tetragonal barium titanium oxide (P4mm, no. 99), biaxially strained by +3% in the (110) plane by rigid-ion Morse (force field) (remark: doubtful) -> volume 13.4 Å³ per atom [measured: unstrained BaTiO3 (P4mm): volume 12.86 Å³/atom (diffraction)]
Ge3C (C2/m) by DFT (PBEsol) -> density of states within about 0.2 eV of the Fermi level 0.319 states/eV per atom
cubic hafnium(IV) selenide (Pa-3, no. 205) by PBE+D3(BJ) -> shear modulus (Hill average) 32.43 GPa, Young's modulus (Hill average) 87.09 GPa, energy relative to the octahedral (1T) structure 291.4 meV/atom, Poisson's ratio (Hill average) 0.343, longitudinal speed of sound in a polycrystal 4.114 km/s, transverse speed of sound in a polycrystal 2.013 km/s
cubic ZnBa2TeO6 (Fm-3m, no. 225) by PET-OMat-S (machine-learned potential) -> longitudinal speed of sound in a polycrystal 5.181 km/s, transverse speed of sound in a polycrystal 2.714 km/s, elastic Debye temperature 374.0 K
monoclinic CdPdHf4 (C2/m, no. 12) by SevenNet-l3i5 (machine-learned potential) -> volume 20.8 Å³ per atom
monoclinic Co4B3 (C2/c, no. 15), at p = 10 GPa by rev-vdW-DF2 (remark: doubtful: the average over energy may be far from the value at the Fermi level itself, and can even change the other way) -> density of states within about 0.4 eV of the Fermi level 0.908 states/eV per atom
PtS2, sheet by SevenNet-l3i5 (machine-learned potential) -> mean in-plane Young's modulus of the sheet 57.62 N/m
Cd4P2Se (P-6m2) by DFT (PBEsol) -> volume 27.0 Å³ per atom
CdSSe4 (Pmn21), +0.8% uniaxial strain along [100] by r2SCAN+D3(BJ) -> longest distance from Se to its first shell of neighbours 2.921 Å, mean transverse strain -0.229 %
HfSSe, sheet by rSCAN (remark: doubtful) -> electron affinity 4.96 eV
tetragonal Cd3Pb3S2Se4 (P4mm, no. 99) by DFT (r2SCAN) -> lattice constant a 4.204 Å, lattice constant c 17.39 Å, density 7.231 g/cm³, mean distance to the nearest neighbour 2.780 Å
tetragonal Zr2BaPbO6 (P4/mmm, no. 123), uniaxial strain ε = +1% along [100] by DFT (r2SCAN) -> energy relative to the unstrained cell 1.113 meV/atom, uniaxial stress, positive in tension 2.647 GPa
orthorhombic germanium(II) fluoride (Pnma, no. 62), +1.5% equibiaxial strain in (001), other strain components zero by DFT-LDA -> computed band gap 3.98 eV
rock-salt zirconium mononitride, biaxially strained by +0.8% in the (001) plane by PET-OMAD-S (machine-learned potential) (remark: without LO-TO splitting) -> top optical phonon 501 cm⁻¹
HfZrCSe (R3m), +1.2% biaxial strain in the (0001) plane by DFT (PBEsol) (remark: doubtful: the smearing may have much effect on the result) -> density of states at the Fermi level 0.244 states/eV per atom
monoclinic In6Se5S (Cm, no. 8) by HSE06@PBE -> computed smallest direct gap 0.972 eV
wurtzite magnesium sulphide (P63mc, no. 186), starting from the wurtzite structure by GW (G0W0 from PBE) -> computed smallest direct gap 5.131 eV
trigonal Ga3PAs2 (P3m1, no. 156) by AM05 -> mean electron mass 0.19 electron masses
orthorhombic InZnCuSb2 (Pmmm, no. 47), at p = 6 GPa by DFT (r2SCAN) -> volume 21.1 Å³ per atom
trigonal AgRu2Rh (P3m1, no. 156), with the lattice vectors of RhCo2Ag by PW91 -> density of states within about 0.2 eV of the Fermi level 1.032 states/eV per atom, mean Fermi velocity 3.789 10⁵ m/s
orthorhombic TiGeO4 (Cmmm, no. 65) by DFT (PBE) (remark: doubtful) -> lowest optical phonon at the zone centre (negative if imaginary) 66.49 cm⁻¹, mean electronic relative permittivity 6.029, long-wavelength refractive index (mean over directions) 2.455
trigonal PdNi (P-3m1, no. 164), uniaxial strain ε = -0.75% along [1-100] by MEAM (force field) -> volume 13.1 Å³ per atom
tetragonal FeMnCaP2 (I-4m2, no. 119), biaxially strained by +1% in the (001) plane by DFT (PBE) -> density of states within about 0.2 eV of the Fermi level 0.838 states/eV per atom, energy relative to the unstrained cell 2.361 meV/atom, mean in-plane stress, positive in tension 2.645 GPa
SnGe (Cm), +1% biaxial strain in the (001) plane, other dimensions held by DFT (r2SCAN) -> density of states within about 0.2 eV of the Fermi level 0.406 states/eV per atom
tetragonal MoW7 (P-4m2, no. 115) by DFT (PBE) -> computed band gap 0.00 eV
Ag2CuSn (Pmn21), at 4 GPa by DFT (PBEsol) -> density of states within about 0.2 eV of the Fermi level 0.245 states/eV per atom
trigonal lanthanum yttriate (P3m1, no. 156) by rSCAN -> energy of formation -3.80 eV per atom
cubic rubidium cadmium trifluoride (Pm-3m, no. 221) by DFT-LDA -> static permittivity 19.4
orthorhombic CoCrP (Pnma, no. 62) by DFT (PBEsol) -> density of states within about 0.4 eV of the Fermi level 0.996 states/eV per atom, spin polarisation near the Fermi level 27.47 %, largest spin moment on one atom 1.376 μB
TiVSi4 (Amm2), +3.6% biaxial strain in the (001) plane by LDA (VWN) -> density of states within about 0.2 eV of the Fermi level 0.546 states/eV per atom
tetragonal BiBaO2Br (I4mm, no. 107), uniaxial strain ε = +2% along [110] by DFT (PBEsol) -> energy relative to the unstrained cell 2.638 meV/atom, uniaxial stress, positive in tension 2.000 GPa
tetragonal HfMgAs2 (I-42d, no. 122) by DFT (PBE) -> bulk modulus 53 GPa